Computed values

trigonal TiSiC$_2$ (P3m1) (P3m1 chemical order, 12% hetero-pairs) was studied in WC, where its calculated band gap equals 0.65 eV. Within GGA-PBE, monoclinic InGa$_2$AlO$_6$ (Cm) is found to have a calculated band gap of 1.96 eV. tetragonal CoAu$_3$AgCd$_3$ (P4mm) was studied in GGA-PBEsol, where its calculated band gap equals 0.00 eV. HfGe4SiN8 (C2/m) was studied in GLLB-SC, where its calculated band gap equals 2.14 eV. tetragonal CoFe$_3$ (P4/mmm) was studied in r²SCAN, where its calculated band gap equals 0.00 eV. CuO (P42/mmc) was studied in r2SCAN+rVV10, where its calculated band gap equals 0.00 eV. ThSb2 (P4/nmm) (+1.5% biaxial strain in the (110) plane, other dimensions held) was studied in GGA-PBEsol, where its calculated band gap equals 0.00 eV. Within GGA-PBE, rhombohedral dichromium triselenide is found to have a calculated band gap of 0.00 eV. tetragonal In$_4$NP$_2$Sb (P$\bar{4}$m2) was studied in LAK, where its calculated band gap equals 0.00 eV. tetragonal SrAgOF (P4/nmm) (at 4 GPa) was studied in HSE06@PBE, where its calculated band gap equals 1.66 eV. Within HSE06@PBE, hexagonal boron nitride (P$\bar{6}$m2) (at 4 GPa) is found to have a calculated band gap of 5.61 eV. Experiment gives BN (P-6m2) at ambient pressure an optical gap of 6.04 eV (deep-UV cryogenic micro-photoluminescence of the exciton). Within HSE06@PBE, monoclinic aluminium niobate is found to have a calculated band gap of 5.53 eV.